First-principles data

Compound	Symmetry	System	Method	Remark	Result	measured
Pt3PdFe4	P4mm	-	PET-OMat-S (machine-learned potential)	-	single-crystal elastic constant C44 49.85 GPa; ν$_{VRH}$ 0.369; longitudinal sound velocity v$_{l}$ (polycrystalline) 4.274 km s⁻¹; isotropic aggregate V$_{S}$ 1.944 km s⁻¹; θ$_{D}$^el 271.2 K	-
Ni$_{2}$La$_{3}$N$_{6}$	I4/mmm, no. 139	-	DFT (r2SCAN)	not the ground state; doubtful	E$_{form}$ -0.38 eV/atom	-
Cu$_{3}$Ni$_{2}$	Immm, no. 71	-	DFT-PBEsol	-	lowest zone-center optical phonon frequency (negative if imaginary) 111.2 cm^-1	-
Al3Cu4	I4/mmm	-	DFT (LDA)	-	theoretical bandgap energy 0.00 eV	Al3Cu4 (monoclinic): band gap 0 eV (metallic, no gap)
CoZrHfSi$_{2}$	I$\bar{4}$m2, no. 119	-	PBEsol+SOC	-	net magnetization 0.20 μB per atom	-
La2CdPtO6	R-3	+2.4% uniaxial strain along [1-100]	GW (G0W0 from r²SCAN)	-	theoretical bandgap energy 3.37 eV	-
InScAl2N4	P3m1	on the lattice of InGaAl2N4	hybrid DFT (HSE06)	-	theoretical lowest direct band-gap energy E$_{dir}$ 2.852 eV	-
ZnP$_{2}$	R3m, no. 160	on the lattice of HgP2	hybrid DFT (HSE06)	-	theoretical bandgap energy 0.56 eV	unstrained ZnP2 (P43212): band gap 2.1 eV (single crystal, indirect gap)